Computed values

Sr2MnIr3Ge4 in P-4m2 | r2SCAN | volume: 19.1 Å^3/atom
Na6W6O19(SeO3)2 in C2 | r2SCAN | volume: 13.2 Å^3/atom [experiment: volume = 13.12 Å³/atom (298 K, diffraction)]